Simulation summary

DFT-r2SCAN run on ZnCeSbN (P4/nmm, no. 129) finished: cell volume per atom = 20.2 Å3/atom
DFT-r2SCAN run on Ir6Ti5Sc (Immm, no. 71) finished: cell volume per atom = 15.2 Å3/atom
DFT-r2SCAN run on Ga2Rh4NiY (P4/mmm, no. 123) finished: cell volume per atom = 14.7 Å3/atom
DFT-r2SCAN run on AlGaAgMg2 (P21/m, no. 11) finished: cell volume per atom = 18.9 Å3/atom
DFT-r2SCAN run on Pd5HgSe (P4/mmm) finished: cell volume per atom = 16.6 Å3/atom
DFT-r2SCAN run on disodium tetrachloropalladate (P4/ncc, no. 130) finished: cell volume per atom = 24.5 Å3/atom; vs expt.: volume 24.56 Å³/atom (diffraction)
r²SCAN+rVV10 run on AgAu2GaTe4 (I-42m) finished: cell volume per atom = 29.7 Å3/atom
DFT-r2SCAN run on PdPt2AuO6 (Cmmm) finished: cell volume per atom = 11.8 Å3/atom
DFT-r2SCAN run on SnNiP (P21/c, no. 14) finished: cell volume per atom = 16.8 Å3/atom
DFT-r2SCAN run on InWNb14 (P4/mmm, no. 123) finished: cell volume per atom = 18.1 Å3/atom
r²SCAN+U run on ZnCuAgF6 (C2/c, no. 15) finished: cell volume per atom = 12.7 Å3/atom
DFT-r2SCAN run on Ca5Ba4 (I4/mmm, no. 139) finished: cell volume per atom = 52.3 Å3/atom